DFT results

## MgHgGe₂P₄ (space group #82), -1.2% uniaxial strain along [001]
DFT (PBEsol) results
directionally averaged hole effective mass (harmonic mean): 0.231 m₀
median optical transition energy: 3.451 eV
E_strained − E_unstrained: 0.545 meV per atom
uniaxial stress σ (positive in tension): -0.617 GPa

## Ta4Ru5Al (space group P4/mmm)
DFT (r2SCAN) results
unit-cell parameter a: 3.067 Å
lattice parameter c: 16.28 Å
density ρ: 13.62 g cm⁻³
average nearest-neighbor distance: 2.694 Å

## AgPbSeF (space group #129)
optB88-vdW results
cell volume per atom: 20.9 A^3/atom

## CuMnZrS4 (space group Imma)
mBEEF results
electronic DOS in a window of about ±0.4 eV centered on the Fermi energy: 0.288 states/eV per atom
near-EF spin polarization: 90.62 %
largest local spin magnetic moment μ_spin: 4.029 μ_B

## Au₂Ga₂S₃Te (space group #5)
hybrid DFT (HSE06) results
calculated direct gap Eg,dir: 1.617 eV
directionally averaged hole effective mass (harmonic mean): 0.447 m₀

## Hf₂TiS₅Se (space group #156)
rev-vdW-DF2 results
median optical transition energy: 2.445 eV

## BeHgSi₂N₄ (space group #21)
mBEEF results
calculated Eg: 0.00 eV

## ZrTaC₂ (space group #164)
MS1 results
formation energy: -0.71 eV atom⁻¹

## SrPb₂SnTe₃S (space group #6), on the lattice of CaPb2SnTe3S
DFT (PBEsol) results
calculated direct gap Eg,dir: 0.469 eV

## ordered ZrSe₁.₅Te₀.₅ (space group #187)
r²SCAN+D3(BJ) results
electronic DOS in a window of about ±0.4 eV centered on the Fermi energy: 0.401 states/eV per atom

## C₂H₆Cl₅SeTa (space group #36)
HSE06+D3 results
calculated Eg: 3.32 eV

## AgHoO₂ (space group #166)
DFT (r2SCAN) results
remark: not the ground state
magnetization M: 1.00 μB/atom

## CH₃GeNO (space group #62), at 2 GPa
TASK results
electron effective mass m*: 1.61 m₀

## PdPt₅B₂ (space group #71)
hybrid DFT (HSE06) results
formation energy: -0.29 eV atom⁻¹

## ScB₃N₄ (space group #215), P-43m order
HSE06+BSE results
589 nm reflectivity: 17.99 %
index of refraction n for 589 nm light: 2.473

## S (elemental sulfur) (space group #154), +0.5% uniaxial strain along [0001]
rev-vdW-DF2 results
remark: doubtful: it relaxed to a cell whose proportions differ from the given one's by over 8%
cell volume per atom: 23.8 A^3/atom
experiment: unstrained S (Fddd): volume 25.76 Å³/atom (298 K, diffraction)